DFT results

formula	symmetry	experimental value	theory	magnetization M [Bohr magnetons per atom]
ZrCrCN	P3m1	-	HSE03	0.66
YCo₄B	P6/mmm	net moment 0.47 μB/atom (with saturation not fully attained at 9 T, at a low temperature, by magnetisation measurements, on a polycrystal)	GGA-PBEsol	0.58